Calculated properties

rhombohedral YOF in R-3m, neutral vacancy on the oxygen sublattice, O-rich by r2SCAN => defect formation energy 7.21 eV
SmPt2Ge in Pnma, (101) surface by LDA => workfunction 3.37 eV
BaRe2P2 in I4/mmm, face: (0 0 1) by r2SCAN => Wulff-shape surface energy Σγ_hkl A_hkl/ΣA_hkl 1.05 J m-2, relative area of the most exposed facet family in the Wulff construction 36 %, Wulff shape flatness 1.6, elongation of the equilibrium crystal shape 1, sphericity of the Wulff shape 0.90, 5 nm particle formation energy -0.452 eV atom⁻¹
La4O4Se3 in Amm2 by QSGW => computed E_gap 3.22 eV; vs observed: band gap 1.89 eV (diffuse reflectance)
MgSc4In5Te10 in C2/m by r2SCAN+rVV10 => B0 40 GPa
NiBi2 in P63/mmc by r2SCAN => ρ 10.54 g cm⁻³, E_hull (compound itself excluded from the hull) 99 meV atom⁻¹, crystal binding energy relative to isolated atoms 2.97 eV atom⁻¹, total DOS at the Fermi energy 0.63 per eV per atom
CsLaAu2As2 in P63/mmc, (0001) surface by r2SCAN => workfunction 1.06 eV
W2MoSn in P4/nmm, (001) surface by r2SCAN => surface energy per unit area 0.34 J m-2
Zr11C10O2 in P-3m1 by r2SCAN => ρ 6.48 g cm⁻³, E_hull (compound itself excluded from the hull) 40 meV atom⁻¹, crystal binding energy relative to isolated atoms 7.60 eV atom⁻¹, total DOS at the Fermi energy 0.10 per eV per atom
Mg3Zr4N7 in I4/mmm, (001) surface by r2SCAN => surface energy per unit area 1.03 J m-2
wolframite-type GaTaO4, (110) surface, on: cation by r2SCAN (remark: with the H2O split) => adsorption energy of H2O at a cation site -2.46 eV, adsorption energy difference (H2O minus NH3) at a metal or metalloid cation site 0.01 eV
AgZnInO3 in R3m, elements: metals by r2SCAN => lowest antisite pair formation energy 0.98 eV
Ca3Mg2As2Te2 in R-3m by HSE06 => computed E_gap 2.00 eV
NaVO3 in Cmcm by r2SCAN+U+rVV10 => ρ 2.81 g cm⁻³, E_hull (compound itself excluded from the hull) 15 meV atom⁻¹; vs observed: NaVO3 (β, metamunirite, Pnma): density 2.877 g/cm³ (synthetic, specific gravity)
ScZr3Si5Sb in Cmcm by r2SCAN => net spin moment 0.00 Bohr magnetons per atom
Zn4Ga4Ti4Sn5SiO30 in Amm2 by r2SCANh => V/N 11.8 Å3/atom